Simulation summary

FeB2 in P63/mmc by HSEsol (remark: without LO-TO splitting) → ω_max(Γ) 786 cm^-1
AlScCO in P6₃mc, #186, -1.6% uniaxial strain along [1-100] by DFT-r2SCAN (remark: without LO-TO splitting) → ω_max(Γ) 838 cm^-1
Na₃HF₂ in Immm, #71, +1.6% uniaxial strain along [001] by DFT-PBEsol (remark: without LO-TO splitting) → ω_max(Γ) 802 cm^-1
In₂Rb₃I₅ in C2/m, #12 by PET-MAD-S 1.6 (machine-learned potential) (remark: without LO-TO splitting) → ω_max(Γ) 87 cm^-1
Hg₄S₂SeTe in Amm2, #38 by DFT-PBEsol (remark: without LO-TO splitting) → ω_max(Γ) 249 cm^-1
As₂O₃ in Pnma, #62 by PET-OMat-S+D3(BJ) (machine-learned potential) (remark: without LO-TO splitting) → ω_max(Γ) 673 cm^-1; vs observed: As2O3 (P21/c): highest zone-centre phonon = 814 cm⁻¹ (Raman)
KCoSe2 in R3m by DFT-r2SCAN (remark: without LO-TO splitting) → ω_max(Γ) 272 cm^-1
V2Te in P4/nmm by HSE06+D3(BJ) (remark: without LO-TO splitting) → ω_max(Γ) 343 cm^-1